When Ba3PbTb8Pd4O20 (I4) (spin-paired calculation) is calculated with r²SCAN, the volume is 14.0 Å³/atom.

Experiment gives CdGa2S4 (I-4) a volume of 22.37 Å³/atom (diffraction). We ran r²SCAN on defect chalcopyrite CdGa2S4 (I-4) and found that its volume is 22.9 Å³/atom.